First-principles data

formula  symmetry  system  functional  remark  result  experiment
RuPt  P4/mmm  -  r2SCAN+rVV10  -  atomic volume 14.3 Å3/atom  -
SrPtSb  P-6m2  -  r²SCAN  -  density of states within about 0.2 eV of the Fermi energy 0.467 states/eV per atom; avg. Fermi velocity v_F 6.492 10⁵ m/s  -
KNaGa2O4  P1  -  SevenNet-0 (machine-learned potential)  -  bulk elastic modulus 114 GPa  -
Ca2TiTaO6  P4/mmm  -  MACE-MPA-0 (machine-learned potential)  -  softest optical mode frequency at q = 0 (negative if unstable) -84.34 cm⁻¹  -
GaAlBN3  C2221  -  WC  doubtful: it includes the strain energy of another functional's geometry  E_f -0.92 eV atom⁻¹  -
P-AuBr  -  -4.5% uniaxial strain along [100], other dimensions held  PBE+D3(BJ)  -  avg. NN distance r_NN 2.492 Å; minimum first-shell distance around Br 2.492 Å; longest Br–neighbour distance in the first coordination sphere 2.492 Å  -
Zr3TiZn8  R3m  +2.25% uniaxial strain along [0001]  r²SCAN  -  unit cell dimension a 5.117 Å; c-axis length 25.80 Å; volumetric mass density 7.192 g/cm³; avg. NN distance r_NN 2.711 Å; minimum first-shell distance around Zr 2.994 Å; longest Zr–neighbour distance in the first coordination sphere 3.263 Å  -
CdTe  Fm-3m  on the lattice of MnTe  PET-OMat-S (machine-learned potential)  without LO-TO splitting  maximum zone-center phonon frequency (no LO-TO splitting) 135 cm⁻¹  unstrained CdTe (F-43m): highest zone-centre phonon 141 cm⁻¹ (Raman scattering)
rock-salt SiC  Fm-3m  -  GGA-PBEsol  -  volumetric mass density 4.053 g/cm³; avg. NN distance r_NN 2.018 Å; unit cell dimension a 4.035 Å; shortest interatomic distance involving Si 2.018 Å  SiC (moissanite, P63mc): density 3.22 g/cm³ (single crystal)
TaNbO5  Pm  +1% biaxial strain in the (001) plane  GGA-PBEsol  -  unit cell dimension a 3.879 Å; lattice parameter b 3.894 Å; c-axis length 6.752 Å; volumetric mass density 6.013 g/cm³; avg. NN distance r_NN 1.937 Å; minimum first-shell distance around Ta 1.931 Å  -
HgZnS2  Cm  -  MACE-MPA-0+D3(BJ) (machine-learned potential)  -  atomic volume 22.5 Å3/atom  -
W2Co2CuAl3  Pmmm  +1.5% biaxial strain in the (100) plane, other dimensions held  PET-OMat-S (machine-learned potential)  doubtful: it relaxed to a cell whose proportions differ from the given one's by over 8%  strain energy E_s 6.478 meV atom⁻¹; half-trace of the in-plane stress tensor (compression negative) 4.932 GPa  -
Hf2RuNi  P4/mmm  +1% biaxial strain in the (001) plane  PET-OMAD-S (machine-learned potential)  -  atomic volume 16.3 Å3/atom  -
CdSnO2  P4/nmm  -  rev-vdW-DF2  -  orientationally averaged effective hole mass (harmonic average) 0.784 m₀  -
PdNiSi2  P21/m  +2% biaxial strain in the (001) plane  MACE-MPA-0 (machine-learned potential)  -  strain energy E_s 6.710 meV atom⁻¹; half-trace of the in-plane stress tensor (compression negative) 3.855 GPa  -
GaGe2SbTe5  P3m1  -  r²SCAN  -  density of states within about 0.2 eV of the Fermi energy 0.248 states/eV per atom  -